- MgCdZnO3 [No. 156], In replacing Zn (In(Zn)), 1 out of 4: r2SCAN computed widest band gap in the vicinity of the Fermi level 1.335 eV, computed HOMO-LUMO gap 0.000 eV
- AlCu [R-3m], Ag substituting for Cu, 1 in 16: PET-OMat-S (machine-learned potential) substitutional energy 0.34 eV
- GeSi5N8 [No. 82], Ga replacing Si (Ga(Si)) (site 1 of 2), 1 out of 10: MACE-MPA-0 (machine-learned potential) substitutional energy 2.21 eV
- Mg2InSn [No. 65], Pb replacing Mg (Pb(Mg)), 25% Pb substitution: revPBE+D3(BJ) (remark: doubtful: the k-mesh, or the interpolation on it, may be too coarse) density of states N(E) averaged over approximately EF ± 0.4 eV 0.438 states/eV per atom
- nickel monosilicide [No. 59], (110) surface, 11.0 Å thick: LDA density of states N(E) averaged over approximately EF ± 0.2 eV 0.214 states/eV per atom
- In2Al4P3As3 [No. 8]: AM05 computed widest band gap in the vicinity of the Fermi level 1.467 eV, computed HOMO-LUMO gap 1.467 eV
- ZrPtSi [No. 62], (001) surface, 11.3 Å thick: PBEsol surface energy 2.60 J m-2
- FeCoNi [No. 107]: PET-OMat-S (machine-learned potential) GH 56.03 GPa, VRH Young's modulus 151.4 GPa, second-order elastic constant C11 316.0 GPa, second-order elastic constant C12 65.42 GPa, second-order elastic constant C13 130.7 GPa, second-order elastic constant C33 244.3 GPa [observed: FeCoNi (alloy, Fm-3m): shear modulus = 65 GPa (isotropic average from single-crystal sound velocities); FeCoNi (fcc, Fm-3m): Young's modulus = 162.3 GPa (tensile test)]
- Al6As2PSb3 [No. 8], (010) surface, 6.2 Å thick: PBE (remark: doubtful: it includes the strain energy of another functional's geometry) surface energy 0.61 J m-2
- CuBiOTe [No. 129], (100) surface, 8.0 Å thick: r2SCAN (remark: doubtful: it includes the strain energy of another functional's geometry) surface energy 0.35 J m-2
- In2GaAlN4 [No. 82], Ge replacing Ga (Ge(Ga)), 1 out of 4: r2SCAN lattice parameter along the a axis 4.760 Å, unit cell dimension c 9.258 Å, average bond length at the dopant site (4 nearest neighbors) 1.895 Å, lattice volume change on a per-atom basis 0.489 %
- Ta3Nb3Sn2 [No. 25], Zr replacing Ta (Zr(Ta)) (site 2 of 2), 16.7% Zr substitution: PBEsol lattice parameter along the a axis 5.234 Å, length of lattice vector b 5.332 Å, unit cell dimension c 5.290 Å, average bond length at the dopant site (14 nearest neighbors) 3.086 Å, lattice volume change on a per-atom basis 1.479 %
- scheelite-type lutetium orthovanadate [No. 88]: PBE (remark: doubtful: it includes the strain energy of another functional's geometry) E_form -2.88 eV atom⁻¹
- AlIn3Sb3As [R3m]: r2SCAN (remark: doubtful: it includes the strain energy of another functional's geometry) ΔH_mix relative to In4Sb3As (P-43m) and Al4Sb3As (P-43m) 6.283 meV per atom
- WMoSe3Te [No. 156], neutral Se vacancy (V(Se)) (site 1 of 3), 24 atoms per supercell: r²SCAN+rVV10 computed HOMO-LUMO gap 0.066 eV
- Ga4Se3S [No. 156]: PBE+D3(BJ) lattice parameter along the a axis 3.737 Å, unit cell dimension c 15.93 Å
- Li2VAlO4 [Pmmn], neutral V-on-Li antisite, 32-atom cell: PBE0 computed HOMO-LUMO gap 1.786 eV, total magnetization of the cell 10 Bohr magnetons, highest spin magnetic moment among all atomic sites 1.770 Bohr magnetons
- YScInN3 [No. 107]: PBE bulk modulus 164 GPa
- CoMoS2Se2 [No. 8], sheet, 1 layer thick: rev-vdW-DF2 work function φ 5.12 eV
- Hf2ZrTiTe8 [No. 10]: LDA (remark: doubtful: the average over energy may be far from the value at the Fermi level itself, and can even change the other way) density of states N(E) averaged over approximately EF ± 0.4 eV 0.363 states/eV per atom
- CoPt2Ni [Pmmm], (110) surface, 8.6 Å film: PBE density of states N(E) averaged over approximately EF ± 0.2 eV 1.203 states/eV per atom, spin polarisation of the electronic states near the Fermi level -57.12 %, highest spin magnetic moment among all atomic sites 1.961 Bohr magnetons
- LiBC5 [No. 38]: PBEsol+D3 density of states N(E) averaged over approximately EF ± 0.2 eV 0.022 states/eV per atom
- AuAg2 [No. 164], (0001) surface, 21.7 Å thick: PBE average nearest-neighbor distance 2.919 Å, slab thickness d between the centres of the outermost atoms 19.07 Å, min. internuclear distance 2.902 Å
- C54 titanium digermanide, (100) surface, 4.9 Å thick: revPBE density of states N(E) averaged over approximately EF ± 0.2 eV 0.521 states/eV per atom
- SrIn2As2 [No. 194], P replacing As (P(As)), 1 out of 12: PBE0@PBE (remark: doubtful: the k-points may have missed a band edge, or a crossing of bands) computed widest band gap in the vicinity of the Fermi level 0.324 eV, computed HOMO-LUMO gap 0.324 eV
- titanium orthosilicate [No. 65], (010) surface, 9.6 Å thick: rigid-ion Morse (force field) surface energy 1.78 J m-2
- ZrTiSe4, sheet: GFN1-xTB (tight binding) (remark: doubtful: the average over energy may be far from the value at the Fermi level itself, and can even change the other way) density of states N(E) averaged over approximately EF ± 0.4 eV 0.927 states/eV per atom
- Ta2Mo2O11 [No. 166]: r2SCAN (remark: doubtful: it includes the strain energy of another functional's geometry) E_form -2.59 eV atom⁻¹
- 2H-vanadium disulfide, sheet, 1 layer thick: PBE+D3(BJ) E_form -0.90 eV atom⁻¹
- YGa2AlN4 [No. 6]: PET-MAD-S 1.6+D3(BJ) (machine-learned potential) E_form -1.08 eV atom⁻¹
- TiVO4 [Pc]: optB88-vdW net magnetization 0.17 μB per atom
- InGaSe2 [No. 164]: HSE06@PBE computed VBM–CBM gap 1.08 eV